ScCl3 in R-3 by r2SCAN meta-GGA -> ΔH_f -2.4 eV/atom [observed: formation enthalpy = -918.8 kJ/mol (rhombohedral, 298 K)]
zinc-blende InAs in F-43m by PET-OMat, Reuss's bound at 300 K, on a structure that the potential relaxed and DFT didn't -> bulk modulus 47 GPa [observed: bulk modulus = 60 GPa (zincblende)]
Ni31Si12 in P321 by AM05 -> single-crystal elastic constant C33 341 GPa, single-crystal elastic constant C44 65.5 GPa, single-crystal elastic constant C66 81.1 GPa
Rh in Fm-3m by DFT-LDA -> atomic volume 13 Å³ per atom [observed: volume = 13.75 Å³/atom (diffraction)]
tungsten oxytetrachloride (WOCl4) in I4, #79 by HSE06 hybrid DFT -> cell length a 9.478 angstrom, lattice constant c 3.988 angstrom [observed: a = 8.48, c = 3.99 Å]
chalcopyrite silver aluminum sulfide in I-42d, #122 by HSE06 hybrid DFT -> ΔH_f -0.9 eV/atom
gallium nitride (GaN) by r2SCAN meta-GGA -> single-crystal elastic constant C33 400 GPa, single-crystal elastic constant C44 98.0 GPa, single-crystal elastic constant C66 115 GPa [observed: C33 = 381 GPa (wurtzite, single crystal, GaN substrate), C44 = 105 GPa (wurtzite, single crystal, bulk), C66 = 123 GPa (wurtzite, single crystal, bulk)]
copper cadmium titanium oxide Cu3CdTi4O12 in Im-3, #204 by B3LYP -> ΔH_f -2.3 eV/atom